| Crystal | Symmetry | System | Functional | Remark | Result | lab value |
|---|---|---|---|---|---|---|
| Ag4Ga7Al | Amm2 | - | DFT-PBEsol | - | formation energy per atom -0.01 eV per atom | - |
| InScSe₃ | No. 194 | - | DFT (LDA) | - | formation energy per atom -0.95 eV per atom | - |
| ordered GaSe₀.₂₅S₀.₇₅ | - | sheet, +1.6% in-plane uniaxial strain perpendicular to the shortest lattice vector | r2SCAN+D3(BJ) | doubtful | electron affinity 3.73 eV | - |
| Ge₁₃C₃ | No. 8 | - | DFT-PBE | - | atomic volume 19.3 Å3/atom | - |
| GeScSbSe₂Te₂ | No. 119 | +2.4% strain applied along the [001] axis | DFT (r2SCAN) | - | atomic volume 28.6 Å3/atom | - |
| LaLuO₃ | No. 156 | (0001) in-plane biaxial strain of +1.2% | DFT-PBE | - | atomic volume 14.9 Å3/atom | - |
| TiNbN2 | P4/mmm | on the lattice of HfNbN2 | rVV10 | - | DOS near E_F (about ±0.2 eV) 0.577 states/eV per atom; Fermi velocity averaged over the Fermi surface 6.533 10⁵ m/s | - |
| SiO₂ | No. 70 | +1% (001) biaxial strain, out-of-plane dimension fixed | BLYP | - | effective mass of electrons 0.66 m_0 | SiO2 (amorphous): electron mass = 0.5 m_e (film, tunnelling effective mass, thermally grown thin oxide, Fowler-Nordheim tunnelling) |
| Si₃As₄ | No. 159 | (0001) in-plane biaxial strain of -2.4% | DFT-PBEsol | - | lowest optical phonon frequency at Γ (imaginary shown as negative) 46.40 cm⁻¹ | - |
| ordered Sn₀.₂₅Si₀.₇₅ | No. 42 | +3% strain applied along the [001] axis | GFN1-xTB (tight binding) | without LO-TO splitting | top zone-centre optical mode 471 cm⁻¹ | - |
| BC8 C | - | (110) in-plane biaxial strain of -1.2% | Tersoff (force field) | - | atomic volume 5.3 Å3/atom | unstrained C (Fd-3m): volume = 5.67 Å³/atom (323 K, diffraction) |
| AuAlSe₂ | No. 31 | +2.4% strain applied along the [100] axis | PBE+D3(BJ) | - | atomic volume 23.2 Å3/atom | - |
| NaMgAs | P4/nmm | +0.75% uniaxial strain along [001] | HSE06@PBE | - | computed bandgap 1.61 eV | - |
| AlBN₂ | No. 6 | - | rev-vdW-DF2 | - | atomic volume 9.5 Å3/atom | - |
| rutile-type ZnF₂ | - | - | DFT-PBE | - | atomic volume 12.2 Å3/atom | volume = 11.55 Å³/atom (diffraction) |
| ordered Mg₀.₂Zn₀.₈S | No. 160 | +3% (0001) biaxial strain, out-of-plane dimension fixed | DFT-PBEsol | - | nearest-neighbor distance averaged over all atoms 2.362 Å; shortest S–neighbor distance in the first coordination shell 2.347 Å; longest center-to-vertex distance in the S coordination polyhedron 2.487 Å | - |